DFT results

Formula  Symmetry  Case  Theory  Remark  Result  measured
Zr3Cd3O  Fd-3m, no. 227  -  r²SCAN+rVV10  -  net magnetization 0.0 μB/atom  -
PbCu2O2  C2/c  Bi on Pb's site  the study of a defect (r²SCAN, against HSE06's band edges)  -  defect formation enthalpy at mid-gap E_F under the growth conditions most favourable to the defect 0.32 eV  -
Gd3AlN  Pm-3m, no. 221  -  r2SCAN  -  formation energy from the elements -0.9 eV per atom  -
Rb2Cu2ZrS4  C2/m, no. 12  -  r²SCAN+rVV10  -  ρ 4.44 g/cm3; E_hull (compound itself excluded from the hull) -7 meV/atom; cohesive energy of the solid 4.43 eV per atom  -
(110)-oriented MgAl2GeN4 surface  Pmn2_1, no. 31  -  r²SCAN+rVV10  -  surface energy per unit area 2.3 J m⁻²  -
CuCd2GaTe4  I-42m, no. 121  -  r²SCAN+rVV10  -  m_e* 0.09 m_0  -
Lu2Zn17  R-3m, no. 166  -  r2SCAN  -  ρ 8.43 g/cm3; E_hull (compound itself excluded from the hull) -8 meV/atom; cohesive energy of the solid 2.01 eV per atom; DOS at the Fermi level 0.21 per eV per atom  -
(010)-oriented Sr3Au3Al2 surface  Cmcm, no. 63  -  r2SCAN  -  surface energy per unit area 0.5 J m⁻²  -
CrFe4  Fmmm, no. 69  -  r2SCAN  -  net magnetization 1.9 μB/atom  -
(10-10)-oriented Zr2Mo3Co surface  P6_3/mmc, no. 194  -  RPBE  -  DFT-RPBE CO adsorption energy -2.60 eV  -
Zr4Al3C6  P6_3/mmc, no. 194  neutral V(C) center, μ_C at the C-rich limit  r2SCAN  -  defect formation enthalpy ΔH_f 1.6 eV  -
MgP2  Pna2_1, no. 33  Ga(P) center  the study of a defect (r²SCAN, against HSE06's band edges)  -  defect formation enthalpy at mid-gap E_F under the growth conditions most favourable to the defect 2.37 eV; E_form (lowest-energy defect site, midgap E_F, growth conditions favouring the defect) 2.37 eV  -
HgZn15Ta8N24  P1  -  r²SCANh  -  calculated VBM–CBM gap 3.2 eV  -
SrHf4Se8  R-3m, no. 166  -  r2SCAN  -  net magnetization 0.0 μB/atom  -
Ba24Sr11LuO36  Pmmm  -  r²SCAN0  -  mean atomic volume 19 Å^3/atom  -
Ca2SnSe4  Pnma, no. 62  -  r2SCAN  -  shear modulus μ 15 GPa; E-modulus 40 GPa  -
titanite-type CaAlSiO4F  -  start: r²SCAN  GW (G0W0@r²SCAN)  -  calculated VBM–CBM gap 8.8 eV  -
Ni3Sn  P63/mmc  (10-10) surface, no spin  r2SCAN  -  work function φ 4.5 eV  -
tetradymite (Bi14Te13S8)  -  Br(S) center  a hydrogen-like model (on r²SCAN+rVV10's band mass)  a hydrogen-like estimate  depth of the defect donor level from the conduction band edge (HSE06 hybrid functional) 0.00 eV; deepest defect level from the nearest band edge (HSE06) 0.00 eV  -
Nb4MoC4  I4/m, no. 87  -  r2SCAN  -  shear modulus μ 179 GPa; E-modulus 438 GPa  -
wurtzite-derived Zn3MoN4  -  -  HSE06  -  calculated direct band gap 3.68 eV; bandgap calculated with spin–orbit coupling (SOC) 3.39 eV; ρ 5.93 g/cm3; E_hull (compound itself excluded from the hull) -69 meV/atom  -
(11-1)-oriented BaMg15Cd8Te8Se16 surface  P1, no. 1  -  r2SCAN  -  surface energy per unit area 0.3 J m⁻²  -
MoRu3  P6_3/mmc, no. 194  dilute-limit Au incorporation  r2SCAN  -  ΔH_sol(Au) 0.32 eV; E_sol(Au) at the solubility limit 0.32 eV; change in crystal volume on incorporating a single gold impurity 2.9 Å^3  -
CuGaSeS  I2_12_12_1, no. 24  -  HSE06  -  calculated direct band gap 1.74 eV; bandgap calculated with spin–orbit coupling (SOC) 1.72 eV  CuGaSeS (I-42d): optical gap 1.92 eV (absorption), optical gap 1.92 eV (temperature not clearly stated, probably 77 K, absorption)
TaH2  Fm-3m, no. 225  -  r2SCAN  -  mean atomic volume 8 Å^3/atom  -
ordered In0.5Ga0.5Br2  P2/c, no. 13  -  r²SCAN+rVV10  -  net magnetization 0.0 μB/atom  -
double perovskite Sr2CaMoO6  -  -  HSE06  -  formation energy from the elements -2.7 eV per atom  -
tetradymite-type Sb2Te2Se  -  -  HSE06  -  calculated direct band gap 0.21 eV; bandgap calculated with spin–orbit coupling (SOC) 0.15 eV  band gap 0.34 eV (296 K, optical transmission)
(111)-oriented HoPt7 surface  Fm-3m, no. 225  -  r2SCAN  -  surface energy per unit area 1.5 J m⁻²  -
TmOs2Si2  I4/mmm  -  r2SCAN  -  mean atomic volume 16 Å^3/atom  -
Pd4Cu3Ge  I4/mmm, no. 139  -  r2SCAN  -  formation energy from the elements -0.3 eV per atom  -
(211)-oriented Th4PdAg surface  I422, no. 97  -  BEEF-vdW, on RPBE's structures  -  BEEF-vdW oxygen adsorption energy E_ads -3.23 eV; BEEF-vdW-computed energy of adsorption for OOH 1.67 eV; BEEF-vdW adsorption energy difference E_ads(O) − E_ads(OOH) -4.90 eV  -